Mg4Rh7As6 (Im-3m): calculated and measured properties

Lattice constant a
- measured: 8.066 Å (X-ray diffraction)
- calculated, DFT (r2SCAN): 8.085 Å

Volume
- measured: 15.43 Å³/atom (diffraction)
- calculated, DFT (r2SCAN): 15.54 Å³/atom
- calculated, revTPSS: 15.37 Å³/atom
- calculated, DFT-PBE: 15.9 Å³/atom